Calculations on Ca2Pb (space group Fm-3m) with WC yield a V/N of 35.5 Å^3/atom. Calculations on HfZrB2 (space group P4/mmm) with PBE yield a ΔE_f of -0.40 eV/atom. Calculations on rhombohedral Al2AsP (space group R-3m, No. 166) with PBEsol yield a θ_D^el of 457.9 K. Calculations on hexagonal MoP with PBEsol yield an electron-phonon resistivity at 300 K of 10.2 μΩ·cm. With EAM (force field), we obtain for CaF2-type PtAl2 (pressurized to 4.5 GPa) (remark: without LO-TO splitting) an ω_max(Γ) of 265 cm-1. With r2SCAN, we obtain for TiP-type ZrAs (space group P63/mmc, No. 194) (pressurized to 16 GPa) a density of states N(E) averaged over approximately E_F ± 0.2 eV of 0.266 states/eV per atom. Experiment gives unstrained Li2O (Fm-3m) a volume of 8.19 Å³/atom (diffraction). With PBEsol, we obtain for cubic Li2O (space group Fm-3m, No. 225) (biaxially strained by -2% in the (001) plane) a V/N of 7.7 Å^3/atom. As measured, PtS (tetragonal, B17, P42/mmc) has a band gap of 0.64 eV (polycrystal, thermal gap, p-type). Calculations on PtS (space group P42/mmc) (at 2.5 GPa) with GW (G₀W₀@PBE) yield a computed direct gap E_g,dir of 1.011 eV. With MACE-MPA-0 (machine-learned potential), we obtain for tetragonal Hf2Ge (space group I4/mcm, No. 140) a ΔE_f of -0.65 eV/atom. With PBEsol, we obtain for trigonal Ti2ZrC3 (space group P-3m1, No. 164) a density of states N(E) averaged over approximately E_F ± 0.2 eV of 0.151 states/eV per atom, a polarization-averaged intraband plasma energy of 3.470 eV, a Drude plasma frequency for light polarized in the basal plane of 3.376 eV, a free-carrier plasma energy in the c direction of 3.651 eV, an orientation-averaged ρλ product of 25.30 10⁻¹⁶ Ω m² and an in-plane ρλ product of 27.37 10⁻¹⁶ Ω m². Experimentally, unstrained Pt (Fm-3m) has a volume of 15.09 Å³/atom (diffraction). Calculations on Pt (biaxially strained by +3% in the (001) plane) with r2SCAN yield a V/N of 15.5 Å^3/atom. Experimentally, ZrNCl (R-3m) at ambient pressure has a highest zone-centre phonon of 601 cm⁻¹ (Raman scattering). Calculations on ZrNCl (space group R-3m) (at 4.5 GPa) with PBE+D3(BJ) (remark: without LO-TO splitting) yield an ω_max(Γ) of 620 cm-1. In experiments on YAsO4 (I41/amd), the volume is 12.40 Å³/atom (diffraction). Calculations on chernovite-(Y) (YAsO4) with PW91 yield a V/N of 13.6 Å^3/atom. With PET-MAD-S 1.6 (machine-learned potential), we obtain for rhombohedral BeZnSe2 (space group R3m, No. 160) a V/N of 19.9 Å^3/atom. With r2SCAN+SOC, we obtain for tetragonal TaMo2Pt (space group P42/mmc, No. 131) a density of states N(E) averaged over approximately E_F ± 0.2 eV of 1.081 states/eV per atom. With PBEsol, we obtain for TiSiC2 (space group P3m1) (+2% uniaxial strain along [1-100]) a bulk modulus of 169 GPa.